[GGA-PBE] rock-salt BaSe in Fm-3m: formation energy = -2.08 eV per atom; vs experiment: formation enthalpy -378.7 kJ/mol (powder, 298.15 K, aqueous solution calorimetry)
[BLYP] Nb2AlC MAX phase in P63/mmc: formation energy = -0.50 eV per atom
[rVV10] L21 Cu2NiSn: magnetic moment = 0.00 μB per atom
[GGA-PBEsol] BaV2O5(SeO3) in Pnma: formation energy = -2.20 eV per atom
[GGA-PBEsol] BiMn2O5 in Pbam: isotropic shear modulus = 74.3 GPa, isotropic Young's modulus = 193 GPa, isotropic Poisson's ratio = 0.296, elastic constant C11 = 183 GPa, elastic constant C12 = 113 GPa, elastic constant C13 = 102 GPa
[vdW-DF-cx] TiFe in Pm-3m: longitudinal speed of sound = 7.07 km/s, transverse speed of sound = 3.86 km/s, Debye temperature = 548 K; vs experiment: Debye temperature 529 K (CsCl type, Mossbauer lattice temperature from 78-295 K slope, bare Fe atom mass assumed, 57Fe Mossbauer recoil-free fraction)
[r²SCAN] tremolite Ca2Mg5Si8O22(OH)2: electronic permittivity = 2.63
[RPBE] ferroelectric LiTaO3: longitudinal speed of sound = 5.37 km/s, transverse speed of sound = 3.19 km/s, Debye temperature = 470 K; vs experiment: longitudinal speed of sound 6.16 km/s, transverse speed of sound 3.6 km/s, Debye temperature 452 K (diffraction, tantalum-rich crystal, X-ray Debye-Waller factor)
[HSEsol] LiCu3TiS4 in P-43m: lattice constant a = 5.451 Å; vs experiment: a = 5.506 Å (single crystal, 293 K, single-crystal X-ray diffraction)
[r2SCAN0] BaZnP2O7 in P-1: calculated least direct gap = 7.76 eV
[HSE06+D3] AuIn2 in Fm-3m: elastic constant C33 = 115 GPa, elastic constant C44 = 30.8 GPa, elastic constant C66 = 30.8 GPa
[r2SCAN0] CsInCl3 in I4/m: calculated least direct gap = 3.94 eV; vs experiment: optical gap 2.9 eV (charge-ordered distorted double perovskite, 300 K, optical absorbance in diamond anvil cell)
[rVV10] La2S3 in Pnma: lattice constant a = 7.668 Å, lattice constant b = 4.182 Å, lattice constant c = 15.993 Å; vs experiment: a = 7.66, b = 4.22, c = 15.95 Å (diffraction, on the paper's own axes)
[vdW-DF3-opt2] Ag in Fm-3m: volume = 17.2 Å³ per atom; vs experiment: volume 17.05 Å³/atom (293 K, diffraction)
[revPBE+D3] Si (remark: D3 may have made this false): electronic permittivity = 12.7; vs experiment: electronic permittivity 11.9 (optical frequency)
[GGA-PBEsol] CsCl-type MgAg: volume = 17.7 Å³ per atom; vs experiment: volume 17.64 Å³/atom (diffraction)
[vdW-DF-cx] orthorhombic BaBr2 in Pnma: volume = 33.0 Å³ per atom; vs experiment: volume 33.90 Å³/atom (diffraction)
[revPBE] molybdite (MoO3) (remark: it relaxed far from the starting structure): highest phonon at Γ with LO-TO splitting = 1017 cm⁻¹
[MS2] rhombohedral CsGeCl3 in R3m: volume = 32.4 Å³ per atom
[RPA] brucite Mg(OH)2, geometry: r2SCAN-rVV10: formation energy = -1.90 eV per atom; vs experiment: formation enthalpy -221.9 kcal/mol (298 K, precipitated)
[PET-OMat, Reuss's bound at 300 K, on a structure that the potential relaxed and DFT didn't] Fe3P in I-4: bulk modulus = 181 GPa; vs experiment: bulk modulus 159 GPa (tetragonal schreibersite, powder, 300 K, synchrotron X-ray diffraction in diamond anvil cell)
[PBE+D3] rock-salt NaF in Fm-3m: static dielectric constant = 5.0; vs experiment: static permittivity 5.07 (rock salt)
[r2SCANh] HgCl2 in Pnma: calculated least direct gap = 4.06 eV; vs experiment: band gap 4.4 eV
[revPBE+D3] Cs2Ba3(P2O7)2 in P212121: formation energy = -2.60 eV per atom
[B3LYP] RhPb in P6/mmm: volume = 21.9 Å³ per atom; vs experiment: volume 20.61 Å³/atom (diffraction)
[BEEF-vdW] B2 HfRu: lattice constant a = 3.251 Å; vs experiment: a = 3.225 Å (diffraction)
[r2SCAN+D3] rock-salt CoO (remark: D3 may have made this false): TO phonon at Γ = 335 cm⁻¹; vs experiment: zone-centre TO phonon 347 cm⁻¹ (rock-salt, neutron scattering)
[optB88-vdW] Na3WO4Cl in P4/nmm: formation energy = -2.31 eV per atom
[AFQMC, under hydrostatic pressure] tetragonal TlInSe2, geometry: r2SCAN-rVV10 (remark: in a supercell of 8 atoms, carried to the infinite crystal by the RPA): bulk modulus = 34 GPa
[vdW-DF-cx] PrAlO3 in R-3c: volume = 10.7 Å³ per atom; vs experiment: volume 10.78 Å³/atom (diffraction)
[HSE06+D3] alpha-WC: lattice constant a = 2.874 Å, lattice constant c = 2.808 Å; vs experiment: a = 2.91, c = 2.84 Å (hexagonal)
[r²SCAN] chalcopyrite AgInTe2: calculated least direct gap = 0.55 eV; vs experiment: smallest direct gap 1.12 eV (300 K, absorption)